Computed values

chalcopyrite CdSiAs2, Ga-for-Cd substitution (Ga_Cd), 1-in-10 replacement by PBEsol => calculated largest E_g near the Fermi energy 0.448 eV, calculated gap between the highest occupied and lowest unoccupied levels 0.000 eV; vs experiment: undoped CdSiAs2 (chalcopyrite, I-42d): band gap = 1.55 eV (298 K, direct)
high-pressure δ-V2O5, Co-for-vanadium substitution (Co_V), 1-in-8 replacement by HSE06 => calculated largest E_g near the Fermi energy 2.014 eV, calculated gap between the highest occupied and lowest unoccupied levels 2.014 eV, total spin moment m_s of the cell 2 μB, largest on-site spin moment 1.001 μB; vs experiment: undoped V2O5 (Pmmn): band gap = 2.3 eV
Sr2TaNO3 (Cmcm) by mBEEF => calculated largest E_g near the Fermi energy 1.323 eV, calculated gap between the highest occupied and lowest unoccupied levels 1.323 eV
tetragonal MgZn3S4 (I-42m) by HSE06 => calculated largest E_g near the Fermi energy 3.634 eV, calculated gap between the highest occupied and lowest unoccupied levels 3.634 eV; vs experiment: Zn0.75Mg0.25S (alloy, P63mc): band gap = 3.95 eV (film, 300 K, optical transmission)
tetragonal Mg2GeSe4 (I-42m), neutral antisite Se on the Ge sublattice (Se_Ge), supercell size: 35 atoms by PBEsol+D3(BJ) => calculated largest E_g near the Fermi energy 1.274 eV, calculated gap between the highest occupied and lowest unoccupied levels 1.274 eV; vs experiment: undoped Mg2GeSe4 (orthorhombic, Pnma): band gap = 2.02 eV (single crystal)
orthorhombic AgCu2PS4 (Pmn21), Sn-for-S substitution (Sn_S) (site 1 of 3), 1-in-16 replacement by HSE06 => calculated largest E_g near the Fermi energy 0.685 eV, calculated gap between the highest occupied and lowest unoccupied levels 0.527 eV
trigonal Ga3PAs2 (P3m1), neutral antisite P on the Ga sublattice (P_Ga) (site 2 of 6), supercell size: 36 atoms by B1WC => calculated largest E_g near the Fermi energy 0.736 eV, calculated gap between the highest occupied and lowest unoccupied levels 0.736 eV
monoclinic Cd5SSe4 (Cm) by M08-HX => calculated largest E_g near the Fermi energy 3.994 eV, calculated gap between the highest occupied and lowest unoccupied levels 3.994 eV
rhombohedral LaFBrI (R3m), Te-for-I substitution (Te_I), 1-in-7 replacement by HSE06+D3(BJ) => calculated largest E_g near the Fermi energy 2.332 eV, calculated gap between the highest occupied and lowest unoccupied levels 0.785 eV, total spin moment m_s of the cell 1 μB, largest on-site spin moment 0.538 μB
triclinic In4Ga4P7As (P1) by optB88-vdW => calculated largest E_g near the Fermi energy 0.536 eV, calculated gap between the highest occupied and lowest unoccupied levels 0.536 eV
monoclinic CoCuF6 (C2/m), Cd-for-Cu substitution (Cd_Cu), 1-in-4 replacement by HSE06 (remark: doubtful: the run may have ended in a false, metastable or unconverged electronic or spin state) => calculated largest E_g near the Fermi energy 0.874 eV, calculated gap between the highest occupied and lowest unoccupied levels 0.558 eV, total spin moment m_s of the cell 15 μB
monoclinic In7GaSe6S2 (Pm) by HSE06+D3(BJ) => calculated largest E_g near the Fermi energy 1.365 eV, calculated gap between the highest occupied and lowest unoccupied levels 1.365 eV